First-principles data

With r2SCAN+rVV10, we obtain for La3FeSb (space group Pm-3m) a calculated band gap including spin-orbit coupling of 0.00 eV.

Calculations on Ba2AuZn (space group Amm2) with DFT-r2SCAN yield a calculated band gap including spin-orbit coupling of 0.00 eV.

Calculations on Fe3PdPt12 (space group P4/mmm) with DFT-r2SCAN yield a calculated band gap including spin-orbit coupling of 0.00 eV.

Calculations on Sr3Sc2Bi4 (space group C2/m) with DFT-HSE06 yield a calculated band gap including spin-orbit coupling of 0.00 eV.

Calculations on Sr10Cu5W4MoO30 (space group I4/m) with DFT-HSE06 yield a calculated band gap including spin-orbit coupling of 3.13 eV.

With DFT-r2SCAN, we obtain for BaRhPtIn2 (space group P4/nmm) a calculated band gap including spin-orbit coupling of 0.00 eV.

Calculations on Ba3RhBi (space group Pm-3m) with r2SCAN+rVV10 yield a calculated band gap including spin-orbit coupling of 0.00 eV.

With DFT-HSE06, we obtain for Y2Ni3PtAs4 (space group P-4m2) a calculated band gap including spin-orbit coupling of 0.00 eV.

Calculations on Pd2HfGa (space group Pmmn) with DFT-r2SCAN yield a calculated band gap including spin-orbit coupling of 0.00 eV.

Calculations on YHf2Ni9 (space group R-3m) with DFT-r2SCAN yield a calculated band gap including spin-orbit coupling of 0.00 eV.

Calculations on HfFeCoSn (space group F-43m) with DFT-r2SCAN yield a calculated band gap including spin-orbit coupling of 0.00 eV.

With DFT-HSE06, we obtain for LaIr2GeP (space group P4/nmm) a calculated band gap including spin-orbit coupling of 0.00 eV.

With DFT-HSE06, we obtain for SrCaSb2As2 (space group Pm) a calculated band gap including spin-orbit coupling of 0.00 eV.

With DFT-r2SCAN, we obtain for TiTa6Mo2 (space group C2/m) a calculated band gap including spin-orbit coupling of 0.00 eV.

Calculations on Ti2MnIr2CuAl2 (space group P-4m2) with DFT-r2SCAN yield a calculated band gap including spin-orbit coupling of 0.00 eV.

Calculations on ScPtP (space group P-6m2) with DFT-HSE06 yield a calculated band gap including spin-orbit coupling of 0.00 eV.

Calculations on La2Au7Zn12 (space group P-3) with DFT-r2SCAN yield a calculated band gap including spin-orbit coupling of 0.00 eV.

With r2SCAN+rVV10, we obtain for Na3ThPu2Se6 (space group C2/m) a calculated band gap including spin-orbit coupling of 0.00 eV.

With DFT-r2SCAN, we obtain for BaAu4Ge3 (space group P4/mmm) a calculated band gap including spin-orbit coupling of 0.00 eV.

With DFT-HSE06, we obtain for CsTe2O6 (space group Fd-3m) a calculated band gap including spin-orbit coupling of 0.00 eV. Experimentally, CsTe2O6 (R-3m) has a band gap of 1.36 eV (powder, diffuse reflectance).

Calculations on YCuMg14O16 (space group P4/mmm) with DFT-HSE06 yield a calculated band gap including spin-orbit coupling of 2.18 eV.

With DFT-HSE06, we obtain for Y6SnSe2S3 (space group C2/m) a calculated band gap including spin-orbit coupling of 0.00 eV.

Calculations on La4Ir2Cu (space group C2/m) with DFT-r2SCAN yield a calculated band gap including spin-orbit coupling of 0.00 eV.

Calculations on MgAg14Au (space group Amm2) with DFT-r2SCAN yield a calculated band gap including spin-orbit coupling of 0.00 eV.

Calculations on TeSe (space group I4/m) with DFT-HSE06 yield a calculated band gap including spin-orbit coupling of 0.00 eV. Measurements on Se0.5Te0.5 (alloy, P3121) find an optical gap of 0.75 eV (approximate, nominal composition, optical absorption).

Calculations on Hf6CrAl2 (space group P-62m) with DFT-r2SCAN yield a calculated band gap including spin-orbit coupling of 0.00 eV.

Calculations on Ba2Au2AsP (space group P-6m2) with DFT-HSE06 yield a calculated band gap including spin-orbit coupling of 0.00 eV.

Calculations on BaSr2CaAu (space group P4/mmm) with DFT-r2SCAN yield a calculated band gap including spin-orbit coupling of 0.00 eV.

With DFT-r2SCAN, we obtain for Hf3V2Al6 (space group Pmmn) a calculated band gap including spin-orbit coupling of 0.00 eV.

Calculations on Y11Pt4Zn9 (space group Cmmm) with DFT-r2SCAN yield a calculated band gap including spin-orbit coupling of 0.00 eV.

Calculations on Ti2AuGa (space group P4/mmm) with DFT-r2SCAN yield a calculated band gap including spin-orbit coupling of 0.00 eV.

With DFT-r2SCAN, we obtain for Ca2YHfAs4 (space group P2/m) a calculated band gap including spin-orbit coupling of 0.00 eV.